First-principles data

* Cu3Si (tricopper silicide) [#194], (0001) surface, slab thickness = 4.1 Å: PBEsol+D3(BJ)-ATM theoretical E_g 0.00 eV
* K2AgVSe4 [Fddd], (100) surface, 5.9 Å film: HISS theoretical E_g 1.33 eV
* Nb1 Sb1 Si1 (101) [#129], slab thickness = 13.3 Å: DFT-PBEsol theoretical E_g 0.00 eV
* ordered InP0.25As0.5Sb0.25 [#121]: DFT (LDA) theoretical E_g 0.00 eV
* KAg2SbSe4 [I-42m], (100) surface, 7.0 Å film: DFT-PBEsol (remark: doubtful: the cells may differ in a second way, such as a distortion that only some of them made, so their differences needn't come from the stated change) theoretical E_g 0.71 eV
* Co1 Cu1 Pt1 (100) [#107], slab thickness = 4.0 Å: DFT-PBEsol theoretical E_g 0.00 eV
* Ba2 F1 In1 O3 (100) [#129], slab thickness = 10.4 Å: DFT-HSE06 theoretical E_g 2.78 eV; vs experiment: bulk Ba2 F1 In1 O3 (P4/nmm): band gap = 4.28 eV (powder, diffuse reflectance)
* Sr3RhN3 [P63/m]: HISS (remark: doubtful) theoretical E_g 0.71 eV